1. (010)-oriented β-Ag2Te surface in No. 14, thickness t = 6.6 Å: PET-MAD-S 1.6 (machine-learned potential) surface energy 0.24 J/m²
2. Se4SnV in No. 12, 2D slab, number of layers: 2: r2SCAN+rVV10 density of states within about 0.2 eV of the Fermi level 0.461 states/eV per atom, largest spin moment on one atom 1.369 μB
3. (110)-oriented CsF6KSi surface in No. 216, thickness t = 12.1 Å: DFT-PBEsol mean distance to the nearest neighbour 1.958 Å, distance between the film's outermost nuclei 11.39 Å, shortest distance between two atoms 1.691 Å
4. Ge3Si5W4 in No. 38: optB88-vdW density of states within about 0.4 eV of the Fermi level 0.186 states/eV per atom
5. CHf5N5Nb in No. 156, substitutional vanadium impurity at the Hf site (site 4 of 5), substitution level 1/15: DFT-PBE density of states within about 0.4 eV of the Fermi level 0.316 states/eV per atom
6. BN in No. 187, 2D slab, number of layers: 5: revPBE ionization potential 5.66 eV
7. orthorhombic Sb2Se3 in No. 62, 2D slab, 1-layer-thick film: rev-vdW-DF2 calculated smallest direct gap 0.856 eV [expt.: bulk Sb2Se3 (orthorhombic, Pnma): smallest direct gap = 1.17 eV (298 K)]
8. (11-20)-oriented AlGaSb2 surface in No. 156, thickness t = 8.7 Å: DFT-PBEsol mean distance to the nearest neighbour 2.635 Å, distance between the film's outermost nuclei 7.093 Å, shortest distance between two atoms 2.612 Å
9. (010)-oriented O7Sc2SiTi surface in No. 8, thickness t = 8.8 Å: DFT-PBE calculated band gap 3.80 eV
10. Cs2S3 in Cmc21: DFT-PBEsol volume 32.9 Å³ per atom [expt.: volume = 34.21 Å³/atom (diffraction)]
11. CaCu4Ge4La in No. 12: PET-OMAD-S (machine-learned potential) formation energy -0.50 eV per atom
12. InSbTe3, Bi_Te center (next to 3 In and 3 Sb) in a sheet, substitution level 1/12: DFT-r2SCAN work function 5.11 eV
13. HfSeTe in No. 156, 2D slab, number of layers: 2: rev-vdW-DF2 density of states within about 0.2 eV of the Fermi level 0.156 states/eV per atom
14. CsF2N2Re in No. 15: PET-MAD-S 1.6 (machine-learned potential) (remark: without LO-TO splitting) highest zone-center phonon frequency 1071 cm⁻¹
15. C2SiV in No. 186, neutral v_C center (next to 3 Si and 1 V), 32 atoms per supercell, pure elements as reference: DFT-PBEsol formation energy 1.80 eV
16. Se2Te in No. 96, neutral Se_Te center, periodic cell with 24 atoms: HSE06@PBE calculated widest gap near the Fermi level 0.922 eV, calculated gap between filled and empty levels 0.922 eV
17. Ruddlesden–Popper Ir2O7Sr3 in No. 68, neutral V_O center (site 1 of 3), periodic cell with 48 atoms: r2SCAN+rVV10 (remark: doubtful) density of states within about 0.4 eV of the Fermi level 0.510 states/eV per atom
18. (010)-oriented CoF4Li surface in No. 14, thickness t = 4.8 Å: DFT-PBE (remark: not the ground state) surface energy 0.28 J/m²
19. AlGaIn2O6 in No. 1, neutral Ga_In center (4-fold site), periodic cell with 30 atoms: HSE06@PBE calculated widest gap near the Fermi level 3.158 eV, calculated gap between filled and empty levels 3.158 eV
20. Br2Cl2MnNi in No. 12: rVV10 (remark: without LO-TO splitting) highest zone-center phonon frequency 235 cm⁻¹
21. wurtzite GaSb in P63mc, (11-20) surface, 10.8 Å film: r2SCAN+D4 ionization potential 4.90 eV [expt.: GaSb (F-43m): ionisation energy = 4.8 eV (photoemission threshold)]
22. rhombohedral MoS2, 2D slab, number of layers: 2: DFT-PBE calculated band gap 1.20 eV
23. PtSeTe in P3m1, neutral Te-on-Se antisite, 27-atom cell: PBE+D3(BJ) mean outward shift of the defect site's first shell of neighbours 0.026 Å, largest shift of a host atom 0.027 Å
24. Br4CoZn, 2D slab: MS2 (remark: doubtful: it includes the strain energy of another functional's geometry) energy of mixing from CoBr2 and ZnBr2 as such sheets -7.017 meV/atom
25. (010)-oriented CN4Ti5 surface in No. 71, thickness t = 6.4 Å: DFT-r2SCAN (remark: doubtful: it includes the strain energy of another functional's geometry) surface energy 1.53 J/m²
26. GeHfN8Si4 in No. 82: DFT-PBEsol density 5.228 g/cm³, mean distance to the nearest neighbour 1.772 Å, lattice constant a 6.764 Å, lattice constant c 6.602 Å, mean distance from Ge to its 4 nearest neighbours 1.904 Å, mean distance from Hf to its 4 nearest neighbours 2.005 Å
27. (100)-oriented GePdPtSi surface in No. 31, thickness t = 3.6 Å: MACE-MPA-0 (machine-learned potential) surface energy 0.87 J/m²
28. Ag2CuI4Na in No. 111: B3LYP calculated band gap 3.06 eV
29. Al2PSb in R3m: DFT-HSE06 calculated band gap 1.06 eV
30. (010)-oriented AlAs2Ga surface in No. 8, thickness t = 10.1 Å: MS2 (remark: doubtful: it includes the strain energy of another functional's geometry) surface energy 0.80 J/m²
31. (100)-oriented HLaS surface in No. 129, thickness t = 16.3 Å: DFT-r2SCAN calculated band gap 0.86 eV
32. PtSe8Sn2Zr in No. 10, 2D slab, 1-layer-thick film: PBE+D3(BJ) formation energy -0.46 eV per atom